Simulation summary

## 3R-AgAlO$_{2}$, lithium at the aluminum position (Li$_{\mathrm{Al}}$), substituted fraction x = 1/16
hybrid DFT (HSE06) results
theoretical widest gap near the Fermi level: 2.857 eV
theoretical gap between filled and empty levels: 0.000 eV
experimental value: undoped AgAlO2 (3-layer polytype, R-3m): band gap = 3.2 eV (powder, diffuse reflectance)

## rhombohedral BiFeO$_{3}$ (space group R3c, no. 161)
HSEsol results
theoretical widest gap near the Fermi level: 3.448 eV
theoretical gap between filled and empty levels: 3.448 eV
largest spin moment on one atom: 4.037 μB
experimental value: ordered moment = 4.11 μB (rhombohedrally distorted perovskite, single crystal, for Fe)

## rhombohedral tantalum tungsten molybdenum oxide (Ta$_{2}$WMoO$_{11}$) (space group R3m, no. 160), niobium at the tantalum position (Nb$_{\mathrm{Ta}}$) (site 2 of 2), substituted fraction x = 1/4
hybrid DFT (HSE06) results
theoretical widest gap near the Fermi level: 3.907 eV
theoretical gap between filled and empty levels: 3.907 eV

## Cu2ZnSiS4 (space group Pc), B substituting for Si, 1 in 4
AM05 results
theoretical widest gap near the Fermi level: 2.206 eV
theoretical gap between filled and empty levels: 0.000 eV
experimental value: undoped Cu2ZnSiS4 (α, orthorhombic): band gap = 3.25 eV